Simulation summary

Formula  Symmetry  System  Method  Remark  Result  observed
monoclinic NiNbO3F  Cc  -  r2SCAN+U  -  formation enthalpy -2.54 eV atom⁻¹  -
cubic Cs2NaTlF6  Fm-3m  -  hybrid DFT (HSE06)  -  calculated minimum direct energy gap 5.70 eV  -
LuNi2Be2  I4/mmm  no spin  DFT (r2SCAN)  -  density 8.26 g cm⁻³; cohesive energy E_c 4.60 eV atom⁻¹; N(E_F) 0.41 per eV per atom  -
orthorhombic sodium ozonide  Imm2  -  r2SCAN+rVV10  -  cell volume per atom 12.7 Å³/atom  volume 13.33 Å³/atom (diffraction)
tetragonal Tl4CdF6  I4/mmm  -  HSEsol  -  calculated energy band gap 3.61 eV  -
Pr2Tc2O7  Fd-3m  -  DFT (r2SCAN)  -  cell volume per atom 13.2 Å³/atom  -
InSBr  Pmmn  -  hybrid DFT (HSE06)  -  calculated energy band gap 2.72 eV  -
Rb2CrMoCl6  C2/c  -  r2SCAN+U+rVV10  -  cell volume per atom 27.4 Å³/atom  -
tetragonal K2NiCl5  P4/mmm  -  r2SCAN+U+rVV10  -  magnetic moment 0.00 Bohr magnetons per atom  -
TlCuO  I-4  -  r2SCAN+rVV10  -  magnetic moment 0.00 Bohr magnetons per atom  -
hexagonal LaFeNi3Cu  P-6m2  -  DFT (r2SCAN)  -  maximum local magnetic moment 2.94 μB; saturation magnetization 0.49 T; magnitude of the spin polarization at the Fermi level 38 %; FM stabilisation energy against the most favourable competing order 83 meV per magnetic atom  -
hexagonal YPdTl  P-62m  -  DFT-PBE  -  cell volume per atom 22.6 Å³/atom  volume 21.67 Å³/atom (diffraction)
Li2B11C3  Pm  -  DFT (r2SCAN)  -  magnetic moment 0.00 Bohr magnetons per atom  -
hexagonal PtIn  P6/mmm  -  DFT (r2SCAN)  -  bulk modulus 139 GPa  -
monoclinic LuYCl6  Cc  -  DFT (r2SCAN)  -  electronic part of the relative permittivity at the r²SCAN level 2.87  -
TiAl2  P63/mmc  -  DFT (r2SCAN)  -  density 3.57 g cm⁻³; energy relative to the most stable decomposition products 78 meV per atom; cohesive energy E_c 4.35 eV atom⁻¹; N(E_F) 0.27 per eV per atom  TiAl2 (I41/amd): density 3.512 g/cm³ (X-ray density)
tetragonal Rb2CoH5  P4/mmm  -  DFT (r2SCAN)  -  calculated energy band gap 0.92 eV  -
trigonal AgPbUCl6  P-3  -  r2SCAN+rVV10  -  formation enthalpy -1.69 eV atom⁻¹  -
monoclinic AlHSe  C2/m  -  r2SCAN+rVV10  -  magnetic moment 0.00 Bohr magnetons per atom  -
cubic chromium monogermanide  P213  -  DFT (r2SCAN)  -  shear modulus 70.6 GPa; Young's modulus of elasticity 161 GPa  -
MoBr2F  Pmmn  -  r2SCAN+rVV10  -  density 4.66 g cm⁻³; energy relative to the most stable decomposition products 70 meV per atom; cohesive energy E_c 3.77 eV atom⁻¹  -
cubic PaPd2Sn  Fm-3m  -  DFT (r2SCAN)  -  density 11.69 g cm⁻³; energy relative to the most stable decomposition products 33 meV per atom; cohesive energy E_c 5.08 eV atom⁻¹; N(E_F) 0.47 per eV per atom  -
triclinic ZnSi(OH)6  P1  -  r2SCAN+rVV10  -  magnetic moment 0.00 Bohr magnetons per atom  -
NaCrF4  P21/c  -  a study of an altermagnet's splitting in HSE06 (with r2SCAN+U's k-mesh correction)  from a coarse k-mesh  average altermagnetic spin splitting (HSE06) 0.006 eV  -
orthorhombic Li2CoF4  Imma  -  r2SCAN+U  -  maximum local magnetic moment 2.62 μB; saturation magnetization 0.00 T; FM stabilisation energy against the most favourable competing order 0.0 meV per magnetic atom  -
orthorhombic NaFeSe2  Fdd2  -  r2SCAN+rVV10  -  maximum local magnetic moment 3.47 μB; saturation magnetization 0.00 T; FM stabilisation energy against the most favourable competing order -431.3 meV per magnetic atom  -
EuCuBi  P63/mmc  -  r2SCAN+rVV10  -  cell volume per atom 25.6 Å³/atom  -
rhombohedral Sc3Zr(BO3)4  R32  -  DFT-PBE  -  density 3.61 g cm⁻³; energy relative to the most stable decomposition products 131 meV per atom; cohesive energy E_c 6.89 eV atom⁻¹; N(E_F) 0.27 per eV per atom  -
RbCu2Br3  Cmcm  -  r2SCAN+rVV10  -  density 4.62 g cm⁻³; energy relative to the most stable decomposition products 5 meV per atom; cohesive energy E_c 3.15 eV atom⁻¹  -
trigonal CaMgTe2  P3m1  -  r2SCAN+rVV10  -  density 3.98 g cm⁻³; energy relative to the most stable decomposition products 115 meV per atom; cohesive energy E_c 3.62 eV atom⁻¹  -
orthorhombic magnesium bromate  Fdd2  -  DFT (r2SCAN)  -  density 4.00 g cm⁻³; energy relative to the most stable decomposition products 246 meV per atom; cohesive energy E_c 2.81 eV atom⁻¹  -
orthorhombic NaCuZrSe3  Pnma  -  DFT (r2SCAN)  -  density 5.09 g cm⁻³; energy relative to the most stable decomposition products -25 meV per atom; cohesive energy E_c 4.29 eV atom⁻¹  -